Simulation summary

We ran r2SCAN meta-GGA on Pd₅Ag (space group No. 123) and found that its average volume per atom is 15.3 Å^3/atom.

We ran SevenNet-0 (machine-learned potential) on MgPdZn₂ (space group No. 123) (remark: without LO-TO splitting) and found that its highest optical phonon frequency at Γ is 246 cm^-1.

We ran HSE06 hybrid DFT on Zn₃CdSSeTe₂ (space group No. 8) and found that its E_form is -0.71 eV atom⁻¹.

We ran PET-MAD-S 1.6 (machine-learned potential) on MgCu₂SnTe₄ (space group No. 82) and found that its average volume per atom is 30.0 Å^3/atom.

When Ra₄SrO₅ (space group No. 87) is calculated with AM05, the computed smallest valence-to-conduction band gap at the same k-point is 1.984 eV.

We ran GGA-PBEsol on Ir₂Si (space group No. 189) (using the Pt₂Si cell parameters) and found that its minimum optical phonon frequency ω_min at the Γ point (imaginary modes negative) is -77.89 cm^-1.

When Sr₂ZnTe₂F₂ (space group No. 115) ((100) in-plane biaxial strain of +3.6%, no out-of-plane cell relaxation) is calculated with GGA-PBEsol, the minimum optical phonon frequency ω_min at the Γ point (imaginary modes negative) is 55.22 cm^-1, the ε_∞ (isotropic average) is 5.812 and the directionally averaged long-wavelength refractive index is 2.411.

We ran PBEsol+DMFT on 1T-vanadium(IV) sulfide (space group No. 164) and found that its largest long-lived d-shell local moment in the paramagnetic state is 0.451 μ_B, its largest instantaneous d-shell moment m_inst is 1.837 μ_B and its mass enhancement m*/m is 1.445.

When BeZn₃Te₄ (space group No. 215) (ε_biax = +3% in the (001) plane) is calculated with WC, the computed band gap is 1.35 eV.

We ran mBEEF on chalcopyrite zinc silicon nitride (ε_biax = +1% in the (110) plane) and found that its strain energy is 2.968 meV atom⁻¹ and its average in-plane stress (tensile positive) is 4.579 GPa.

We ran GGA-PBEsol on In₃NP₂ (space group No. 156) and found that its average volume per atom is 21.9 Å^3/atom.

We ran PET-MAD-S 1.6 (machine-learned potential) on RuCu₃ (space group No. 47) and found that its E_form is 0.20 eV atom⁻¹.

We ran HSE06 hybrid DFT on Mg₂HfTiN₄ (space group No. 10) (+0.5% strain applied along the [001] axis) and found that its computed band gap is 1.64 eV.

When Al₃PSb₂ (space group No. 156) is calculated with PET-OMat-S+D3(BJ) (machine-learned potential), the average volume per atom is 26.0 Å^3/atom.

Measurements on Ta2O5 (Amm2) at ambient pressure find a band gap of 4.0 eV (powder, diffuse reflectance). When Ta₂O₅ (ditantalum pentoxide) (space group No. 59) (under 20 GPa) is calculated with HSE06 hybrid DFT, the computed smallest valence-to-conduction band gap at the same k-point is 4.301 eV.

When ilmenite zinc tin trioxide (ε_biax = -1.5% in the (0001) plane) is calculated with r2SCAN meta-GGA, the average volume per atom is 11.2 Å^3/atom.